First-principles data

crystal, space group, case, experiment, theory, remark, result
MgPd2, "Pnma, #62", -, -, RPBE, -, O adsorption energy (RPBE) 0.48 eV; C adsorption energy (RPBE) 2.64 eV; RPBE adsorption energy of C relative to that of O 2.164 eV
Ba2CuO4, "I4/mmm, #139", -, -, r²SCAN, -, elongation ratio of the Wulff shape 1; particle flatness (Wulff model) 1.84; fraction of the Wulff shape covered by the predominant {hkl} family 49 %; surface energy weighted by Wulff facet area fractions 0.576 J/m^2; 5 nm particle formation energy -1.855 eV/atom; sphericity of the equilibrium crystal shape 0.82
AgMnVO4, Pnma, element: Mn, -, PBEsol+U+V, -, average U value from linear response theory 6.99 eV; average intersite interaction V with the ligands from linear-response theory 0.94 eV; fraction of d character at the top of the valence band in PBEsol+U+V 53 %
åkermanite (dicalcium magnesium disilicate), -, -, -, r2SCAN+rVV10, -, vertical energy gap from the conduction band edge to the next band up 1.56 eV; smallest energy separation to the next band among states near the valence band maximum 0.00 eV; m_h* along the lightest direction 1.61 m_e; m_h* along the heaviest direction 22.03 m_e; splitting between the spin-up and spin-down valence band maxima 0.00 eV; separation ΔE between the top valence band and the next lower band at the hole band edge 0.05 eV
SrLaMgTaO6, P21, -, -, r²SCAN, -, effective static dielectric constant seen by a point charge 23.0
BaLa2ZnS5, "I4/mcm, #140", -, -, r2SCAN+rVV10, -, K_0 65 GPa
hafnium tungstate, "C2/c, #15", "face: (1 1 0), atoms: as cut", -, a search for surface states (r2SCAN), -, theoretical part of the energy gap E_g taken up by surface states 2.51 eV; theoretical intrusion of filled surface bands into the bulk gap 2.51 eV; theoretical energy depth to which empty surface states extend into the bandgap 0.00 eV
dititanium nitride, "Cmcm, #63", -, -, r²SCAN, -, K_0 173 GPa
CuAu-ordered In0.5Ga0.5P, "P-4m2, #115", tin atom occupying a phosphorus lattice site (Sn_P), -, "the study of a defect (r2SCAN, against HSE06's band edges)", -, "defect formation energy for a midgap Fermi level, minimized over the allowed atomic chemical potentials 1.36 eV"
caesium peroxide, "Immm, #71", -, -, "r2SCAN+rVV10 for the defects, against the other code's G0W0 band edges", -, Fermi-level limit for hole doping measured upward from the one-shot GW valence band top 0.32 eV; n-type pinning energy below the G0W0 conduction band minimum 1.15 eV
Lu12CoTa3O28, P1, -, -, r²SCAN, the magnetic order is undecided, net spin moment 0.00 μB/atom
CsLa2CuSe4, "Cmcm, #63", (131) surface, -, r2SCAN+rVV10, -, surface energy σ 0.58 J/m^2
AgGa2AsSe2, "I-4m2, #119", -, -, r2SCAN+rVV10, -, atomic volume 23.9 Å³ per atom
RbPt2Te3, R-3m, -, -, r2SCAN+rVV10, -, K_0 29 GPa
NbPd2Te3, P21/m, (10-1) surface, -, r²SCAN, -, electron work function 4.89 eV
ScZrN2, "P4/mmm, #123", (110) surface, -, r²SCAN, -, electron work function 2.04 eV
NaTmW2O8, "P2/c, #13", -, -, r²SCAN, -, density 7.82 g/cc; energy relative to competing phases -23 meV per atom
Lu2W3O12, Pbcn, interstitial Be, -, r²SCAN, -, Be binding energy (one added atom) -0.82 eV; volume change on inserting one Be atom -22.8 Å^3; net cell magnetic moment change ΔM for one added Be atom 0.00 μB
orthorhombic lanthanum dititanate, "Cmc2_1, #36", (100) surface, -, r²SCAN, -, r2SCAN molecular adsorption energy of H2 -0.12 eV
cuprite (red copper oxide), -, -, electronic permittivity = 6.46, r²SCAN, -, electronic dielectric permittivity ε_el (r2SCAN meta-GGA) 8.23
Cs16TlAg7Nd8Br48, "Fm-3m, #225", -, -, HSEsol, -, formation enthalpy -1.75 eV/atom
Na4Sr2SiAs4, "Cc, #9", -, -, HSE, -, theoretical band gap E_g 1.26 eV
SrPb15Se16, "Im-3m, #229", -, -, r2SCAN+rVV10, -, formation enthalpy -0.77 eV/atom
Mg36CoIr17, P4/mmm, (110) surface, -, r²SCAN, -, surface energy σ 1.57 J/m^2